First-principles data

WC gives the (111) surface of antifluorite Mg2Ge (Fm-3m) (14.7 Å film) a calculated band gap of 0.38 eV. In experiments on bulk Mg2Ge (Fm-3m), the band gap is 0.54 eV (polycrystal).